With HSE06, we obtain for Cd4Zn3S6Se [R3m] (+1% (0001) biaxial strain) a calculated energy gap of 1.74 eV.

With PBEsol, we obtain for SrCa2O3 [P-3m1] a lowest zone-center optical phonon frequency (negative if imaginary) of 118.5 cm⁻¹, a mean high-frequency relative permittivity of 3.886, an average κL at 300 K of 8.408 W/m-K, a κph(300 K) perpendicular to the c axis of 8.868 W/m-K, a κph ∥ c at 300 K of 7.487 W/m-K and a directionally averaged lattice thermal conductivity at 300 K without isotope scattering of 8.478 W/m-K.

With MS-PBEl, we obtain for La2RhAu [R3m] a calculated energy gap of 0.00 eV.

With MACE-MPA-0 (machine-learned potential), we obtain for La2Mn2O3Te2 [I4/mmm] an average volume per atom of 20.3 Å3/atom.

With r2SCAN, we obtain for HfZr2N4 [Cm] a mean bond length at the Hf site for 6-fold coordination of 2.214 Å and a mean bond length at the Zr site for 6-fold coordination of 2.231 Å.

Calculations on Bi2S3 [R-3c] with SOGGA yield an average volume per atom of 26.9 Å3/atom. As measured, Bi2S3 (Pnma) has a volume of 24.91 Å³/atom (diffraction).

Calculations on Te4Bi3AsSe2 [Cm] with PET-OMat-S+D3(BJ) (machine-learned potential) yield a B0 of 34 GPa.

With r2SCAN, we obtain for Li2MgSnSe2Te2 [C2] an average volume per atom of 28.9 Å3/atom.

Calculations on InAlS2 [C2/c] with r2SCAN (remark: without LO-TO splitting) yield a maximum zone-center phonon frequency (no LO-TO splitting) of 508 cm⁻¹.

Calculations on Cd3HgS2Se2 [R3m] (+2% (10-10) biaxial strain) with PET-MAD-S 1.6 (machine-learned potential) yield an E_strained − E_unstrained of 4.854 meV atom⁻¹ and a mean biaxial stress (tension positive) of 1.404 GPa.

With LDA, we obtain for CsNaZnS2 [C2/c] (remark: doubtful: it includes the strain energy of another functional's geometry) a formation energy from the elements of -1.13 eV per atom.

Calculations on PdSnBi2 [Cmmm] with LDA yield a density of states within about 0.2 eV of the Fermi energy of 0.561 states/eV per atom.